Computed values

compound, space group, system, expt., functional, remark, result
Ba₈IrO₂, P1̄, "neutral barium vacancy defect (9-fold site), relative to the pure elements, supercell of 33 atoms", -, vdW-DF, doubtful: it includes the strain energy of another functional's geometry, energy of formation 2.3 eV
ZnBi2F8, C2/m, -, -, GGA-PBEsol, -, calculated widest gap in the density of states around E_F 4.400 eV; calculated occupied-unoccupied gap 4.400 eV
Heusler ErPd₂In, -, "neutral antisite indium on the palladium sublattice, 32-site supercell", -, r²SCAN, doubtful, density of states within about 0.4 eV of the Fermi energy 1.280 states/eV per atom; total spin magnetic moment of the cell 23.94 μ_B
r-boron nitride, R3m, "neutral hydrogen interstitial, 64-atom host supercell, B-rich regime", -, r²SCAN+rVV10, -, energy of formation 3.4 eV
CaPtGe, P6̄2m, -, CaPtGe (Pnma): volume = 19.59 Å³/atom (diffraction), r²SCAN, -, volume per atom 19 A^3/atom
Ga₈TeSe₅S₂, P1, "cadmium replacing gallium (site 6 of 8), 1 in every 16 substituted", -, r²SCAN+D3(BJ), "doubtful: the moment doesn't fit the electron count, so bands are partly filled on this k-mesh", total spin magnetic moment of the cell 0.557 μ_B; largest local spin magnetic moment μ_spin 0.033 μ_B
BaMgAu2Ga, I-4m2, -, -, GGA-PBEsol, -, density of states within about 0.2 eV of the Fermi energy 0.519 states/eV per atom; isotropic shear modulus μ (Hill approximation) 18.40 GPa; Hill-averaged Young's modulus 50.18 GPa; C11 83.61 GPa; C12 48.66 GPa; C13 52.13 GPa
(001)-oriented Pt₂Ni surface, I4₁/amd, 22.8 Å thick film, -, r²SCAN, doubtful, density of states within about 0.2 eV of the Fermi energy 1.120 states/eV per atom; spin polarisation in the vicinity of the Fermi level -55.89 %